Computed values

Within HSE06, trigonal Mg5ZnSe3Te3 (P3m1) (-1.5% biaxial strain in the (11-20) plane) is found to have a computed minimum direct band gap of 2.529 eV, a hole conductivity effective mass (directional harmonic mean) of 0.399 m₀, an elastic strain energy of 2.573 meV per atom and a mean biaxial stress (tension positive) of -0.998 GPa. Within r2SCAN, cubic VPt7 (Fm-3m) is found to have a unit-cell edge length a of 7.858 Å, a volumetric mass density of 19.39 g/cm3, a mean nearest-neighbour (NN) spacing of 2.778 Å, a shortest V nearest-neighbour distance of 2.778 Å and a maximum distance from V to its first-shell neighbors of 2.778 Å. Within PBEsol, orthorhombic Fe5CoNi6 (Immm) is found to have an average volume per atom of 10.7 Å³/atom. Within sX-LDA, CuAgAl2Te4 (Ama2) (remark: doubtful: it includes the strain energy of another functional's geometry) is found to have a configurational energy (I-4 ordering taken as zero) of 74.38 meV per atom. rhombohedral V6NO (R-3) was studied in LDA, where its computed electronic band gap equals 0.00 eV. Within PBEsol, monoclinic Y3ScGeBiS2 (Pm) is found to have an average volume per atom of 23.0 Å³/atom. Within PBEsol, rhombohedral Cs3MoO3Cl3 (R3) is found to have an average volume per atom of 27.2 Å³/atom. M-Nb2O5 (I4/mmm) (-2% uniaxial strain along [110]) was studied in CHGNet 0.3.0 (machine-learned potential), where its average volume per atom equals 14.7 Å³/atom. When unstrained Nb2O5 (I4/mmm) is measured, the volume is 14.29 Å³/atom (diffraction). monoclinic Na2LaSbSe4 (P2/m) was studied in PBEsol (remark: doubtful), where its average electron effective mass equals 0.24 m₀. rhombohedral ZnH12TeO9 (R3) was studied in PBEsol, where its volumetric mass density equals 2.959 g/cm3, its mean nearest-neighbour (NN) spacing equals 1.172 Å, its unit-cell edge length a equals 8.943 Å, its lattice parameter c equals 8.485 Å and its mean bond length between the Zn site and its 6 nearest neighbours equals 2.111 Å. Within r2SCAN+D3(BJ), PtNb2S6 (C2/m) (-1.2% biaxial strain in the (001) plane) is found to have a N(E) within ~0.2 eV of EF of 0.142 states/eV per atom, an elastic strain energy of 2.538 meV per atom and a mean biaxial stress (tension positive) of -1.623 GPa. trigonal Nb3TiSi2Sn2 (P-3m1) (P-3m1 order with 5% unlike pairs) was studied in AM05, where its N(E) within ~0.4 eV of EF equals 0.509 states/eV per atom. Within r2SCAN, orthorhombic Ir2Co3PtAl2 (Pmmm) (+1% biaxial strain in the (001) plane) is found to have a N(E) within ~0.2 eV of EF of 0.466 states/eV per atom, a spin polarization around the Fermi energy of -43.31 %, a maximum site-projected spin moment of 1.968 Bohr magnetons, an elastic strain energy of 2.054 meV per atom and a mean biaxial stress (tension positive) of 2.484 GPa. Within r2SCAN, tetragonal Sc4BP2 (I4/mmm) is found to have a N(E) within ~0.2 eV of EF of 0.573 states/eV per atom. Within PBEsol, Mn3Al5 (Cmmm) (+1.5% biaxial strain in the (001) plane, other dimensions held) is found to have a mean nearest-neighbour (NN) spacing of 2.613 Å, a shortest Mn nearest-neighbour distance of 2.564 Å and a maximum distance from Mn to its first-shell neighbors of 2.768 Å. Within PBEsol, hexagonal Hf3Zr3CoBi2 (P-62m) (+0.5% biaxial strain in the (0001) plane) is found to have an average volume per atom of 21.2 Å³/atom.